Simulation summary

Q: What does r2SCAN give for ordered Ga0.4Al0.6N (#119) (at 6 GPa)?
A: The directionally averaged hole effective mass (harmonic mean) is 0.686 m₀.

Task: estimate the PBE+D3(BJ) result for W4Se7S (Cm) (+1.5% shear strain between [001] and [010]).
Answer: computed direct band gap 1.200 eV

Task: estimate the PBEsol result for AlGa3N2As2 (#35).
Answer: E_form -0.3 eV atom⁻¹

Task: estimate the PBEsol result for PbPtTh (#189).
Answer: E_form -0.7 eV atom⁻¹

Task: estimate the PBE result for YbSi (#63) ((100) in-plane biaxial strain of +3%) (remark: 4f levels left out).
Answer: computed E_g 0.0 eV

Q: What does PBEsol give for Ge3Si3N8 (P-6) (+1% uniaxial strain along [0001])?
A: The lattice parameter a is 7.819 Å, the lattice constant c is 3.025 Å, the mass density is 4.294 g/cm^3, the mean nearest-neighbor separation is 1.769 Å, the shortest N–X distance (X in the first shell) is 1.736 Å and the longest N–neighbour distance in the first coordination sphere is 1.857 Å.

Q: What does WC give for HfZrCa2O6 (#123) (remark: doubtful: it includes the strain energy of another functional's geometry)?
A: The E_form is -3.2 eV atom⁻¹.

Q: What does PET-OMAD-S (machine-learned potential) give for Ti4NbN5 (#166)?
A: The minimum optical phonon frequency ω_min at the Γ point (imaginary modes negative) is 121.3 cm^-1.

Q: What does r2SCAN give for SnBi (P63/mmc)?
A: The mean atomic volume is 32 Å³/atom.

Q: What does PBEsol give for a two-dimensional (2D) nanosheet of InS (indium monosulfide) (constrained to the InSe lattice)?
A: The computed direct band gap is 1.037 eV.

Q: What does HSEsol give for Mg6SSe5 (#156)?
A: The computed E_g is 3.6 eV.

Task: estimate the PBEsol result for Sn3TeSSe4 (Cm).
Answer: E_form -0.3 eV atom⁻¹

Q: What does PBE give for ordered Ge0.75Si0.25O2 (#65) (constrained to the Sn3SiO8 lattice)?
A: The mean nearest-neighbor separation is 1.963 Å and the mean Ge-site bond distance (CN = 6) is 2.044 Å.

As measured, LiTaO3 (R-3c) has a = 5.22, c = 13.763 Å (trigonal). As measured, LiTaO3 (3m, R3c) has a density of 7.45 g/cm³ (single crystal).
Task: estimate the PBEsol result for LiTaO3 (R-3c).
Answer: lattice parameter a 5.183 Å, lattice constant c 13.66 Å, mass density 7.392 g/cm^3, mean nearest-neighbor separation 1.971 Å, shortest O–X distance (X in the first shell) 1.968 Å and longest O–neighbour distance in the first coordination sphere 1.981 Å

Q: What does PBE give for SnHfS4 (#14)?
A: The mean atomic volume is 23 Å³/atom.

Q: What does PBEsol give for SrBPF10 (P-62m)?
A: The average electron effective mass is 0.69 m₀.

Task: estimate the PBE+U result for Cu4Cr2GdGe6 (#35).
Answer: mean atomic volume 15 Å³/atom

Q: What does PBE give for ordered Cd0.5Hg0.5Se (#115) (remark: doubtful)?
A: The elastic constant C44 is 19.65 GPa, the polycrystalline Poisson's ratio ν (Hill average) is 0.361, the longitudinal wave speed c_L in a polycrystal is 3.072 km s⁻¹, the polycrystalline transverse sound velocity is 1.432 km s⁻¹ and the elastic Debye temperature θ_D is 153.5 K.

Q: What does MACE-MPA-0 (machine-learned potential) give for AgNO3 (R-3c) (remark: doubtful: it relaxed to a cell whose proportions differ from the given one's by over 8%)?
A: The elastic constant C44 is 4.98 GPa.

Measurements on CdS (F-43m) find a highest zone-centre phonon of 246 cm⁻¹ (film, 4.1 nm, 100 K, in situ resonant Raman).
Q: What does vdW-DF-cx give for wurtzite CdS (P63mc) (+1% biaxial strain in the (10-10) plane) (remark: without LO-TO splitting)?
A: The highest Γ-point phonon frequency is 291 cm^-1.

Experimentally, Ni (Fm-3m) has a C12 of 154.9 GPa (fcc, 298 K), a C44 of 124.2 GPa (single crystal, 300 K), an ordered moment of 0.62 μB (for Ni, neutron scattering), a Poisson's ratio of 0.312 (polycrystal, 293 K, soft), a longitudinal speed of sound of 5630 m/s, or 5.63 km/s (from measured elastic properties) and a transverse speed of sound of 2.989 km/s (polycrystal, ultrasonic).
Q: What does PBE give for Ni (Fm-3m)?
A: The elastic constant C12 is 157.8 GPa, the elastic constant C44 is 131.9 GPa, the largest single-site spin moment (m_max) is 0.702 μ_B, the polycrystalline Poisson's ratio ν (Hill average) is 0.290, the longitudinal wave speed c_L in a polycrystal is 6.056 km s⁻¹ and the polycrystalline transverse sound velocity is 3.293 km s⁻¹.

Q: What does PBEsol give for Sc3Y2N5 (I4/mmm)?
A: The minimum optical phonon frequency ω_min at the Γ point (imaginary modes negative) is 127.0 cm^-1.

Q: What does PBE give for orthorhombic barium iodide ((001) in-plane biaxial strain of +1.5%)?
A: The minimum optical phonon frequency ω_min at the Γ point (imaginary modes negative) is 15.77 cm^-1.

Task: estimate the PBE result for Zr2Ti3N5 (R-3m) (-0.5% biaxial strain in the (0001) plane).
Answer: lattice parameter a 3.098 Å, lattice constant c 38.12 Å, mass density 6.227 g/cm^3, mean nearest-neighbor separation 2.174 Å, shortest Ti–X distance (X in the first shell) 2.152 Å and longest Ti–neighbour distance in the first coordination sphere 2.154 Å

Task: estimate the PBE result for TiW (Cmmm).
Answer: lattice parameter a 3.173 Å, b 4.542 Å, lattice constant c 4.487 Å, mass density 11.90 g/cm^3, mean nearest-neighbor separation 2.748 Å and shortest W–X distance (X in the first shell) 2.748 Å

In experiments on unstrained CdSe (zincblende, F-43m), the band gap is 1.7 eV (300 K).
Task: estimate the r2SCAN+rVV10 result for sphalerite-type cadmium selenide ((001) in-plane biaxial strain of -1%).
Answer: computed direct band gap 0.980 eV

Q: What does LDA give for ordered Mg0.5Zn0.5Cl2 (#12) (remark: doubtful)?
A: The directionally averaged hole effective mass (harmonic mean) is 1.293 m₀.

Q: What does PET-OMat-S (machine-learned potential) give for ZnNi2TiSr (#38) ((001) in-plane biaxial strain of +2%)?
A: The mean atomic volume is 19 Å³/atom.

Task: estimate the PBEsol result for Ni5Co4Fe2Mn (#47).
Answer: net magnetization 1.3 Bohr magnetons per atom

Task: estimate the PBEsol result for InSc5N6 (#10).
Answer: computed direct band gap 0.486 eV

Q: What does PBE+D3(BJ) give for Mo3LiTe6 (#164)?
A: The D(E) averaged from about 0.2 eV below to about 0.2 eV above E_F is 0.540 states/eV per atom.

Task: estimate the HSE06@PBE result for SnGe5Se2Te4 (#8) (-1% uniaxial deformation along [001]) (remark: doubtful: the step to a band edge, which was taken from another method's bands, may not hold here).
Answer: computed E_g 0.7 eV